HSE06 hybrid DFT predicts that Cs$_{4}$TlPb$_{2}$BiO$_{6}$ (P2$_{1}$, no. 4) has a volume of 28.2 Å³/atom.

r2SCAN+U predicts that spinel Cu$_{2}$GeO$_{4}$ (I4$_{1}$/amd, no. 141) has a volume of 10.6 Å³/atom.

r2SCAN meta-GGA gives LiO (C2/m) a volume of 9.4 Å³/atom. When LiO (P63/mmc) is measured, the volume is 8.47 Å³/atom (diffraction).

r2SCAN+rVV10 predicts that Y4Se3S (I4/mmm) has a volume of 23.0 Å³/atom.

r2SCAN+rVV10 gives Zn3Sn2Te5 (Cm) a volume of 30.3 Å³/atom.

HSE06 hybrid DFT predicts that Be$_{2}$SiON$_{2}$ (I$\bar{4}$m2, no. 119) has a volume of 7.8 Å³/atom.

DFT (PBEsol) gives CaYSi4 (P6/mmm) a volume of 19.1 Å³/atom.

r2SCAN meta-GGA predicts that Al$_{8}$Si$_{15}$As$_{9}$ (P$\bar{4}$m2, no. 115) has a volume of 21.5 Å³/atom.

r2SCAN meta-GGA gives Ba4ZnGa12Ge4P6 (I-43m) a volume of 21.9 Å³/atom.

r2SCAN+rVV10 predicts that monazite-type CaSO$_{4}$ (P2$_{1}$/c, no. 14) has a volume of 12.6 Å³/atom. As measured, CaSO4 (Cmcm) has a volume of 12.76 Å³/atom (diffraction).

r2SCAN+D4 gives rhombohedral WS$_{2}$ a volume of 18.2 Å³/atom. Measurements on it find a volume of 17.74 Å³/atom (diffraction).

r2SCAN+U+rVV10 gives KCoO$_{2}$ (I$\bar{4}$2d, no. 122) a volume of 14.5 Å³/atom. When KCoO2 (P4/nmm) is measured, the volume is 14.36 Å³/atom (diffraction).